Computed values

At the MACE-MPA-0 (machine-learned potential) level, LaLuO3 (R-3c) shows a cell volume per atom of 14.8 Å3/atom.
According to PBEsol, VWO5 (Amm2) has a cell volume per atom of 12.4 Å3/atom.
At the r2SCAN level, Mg2Cu3O5 (Imm2) shows a cell volume per atom of 11.4 Å3/atom.
At the PBEsol level, α-CsPbI3 (at 4 GPa) shows a cell volume per atom of 42.0 Å3/atom. As measured, CsPbI3 (Pnma) at ambient pressure has a volume of 44.51 Å³/atom (295 K, diffraction).
At the MACE-MPA-0 (machine-learned potential) level, MnOTe (Imm2) (+2% biaxial strain in the (001) plane) shows a cell volume per atom of 24.3 Å3/atom.
According to PET-MAD-S 1.6 (machine-learned potential), YNbO4 (P-4m2) (at 4 GPa) has a cell volume per atom of 11.2 Å3/atom. Experiment gives YNbO4 (C2/c) at ambient pressure a volume of 12.36 Å³/atom (diffraction).
According to rev-vdW-DF2, ordered MnSe0.25Te0.75 (P4mm) has a cell volume per atom of 24.9 Å3/atom.
At the PBE level, Sc2YAlO6 (R3) shows a cell volume per atom of 11.8 Å3/atom.
At the MACE-MPA-0 (machine-learned potential) level, CdNiO2 (P3m1) (remark: doubtful: it relaxed to a cell whose proportions differ from the given one's by over 8%) shows a cell volume per atom of 14.5 Å3/atom.
At the PET-OMAD-S (machine-learned potential) level, Pb4Sn2S4TeSe (Amm2) shows a cell volume per atom of 27.5 Å3/atom.
According to PBE, ZrTi2Nb2N5 (R3m) has a cell volume per atom of 10.6 Å3/atom.
According to rSCAN, CaIn2 (P63/mmc) has a cell volume per atom of 27.1 Å3/atom.